First-principles data

According to r²SCAN, FeCN2 [No. 194] (remark: not the ground state) has an average volume per atom of 10.3 A^3/atom. As measured, FeCN2 (P63/mmc) has a volume of 10.87 Å³/atom (293 K, diffraction). At the GGA-PBEsol level, FePSe [No. 14] (uniaxial strain ∥ [001]: -1.5%) shows an average volume per atom of 14.0 A^3/atom.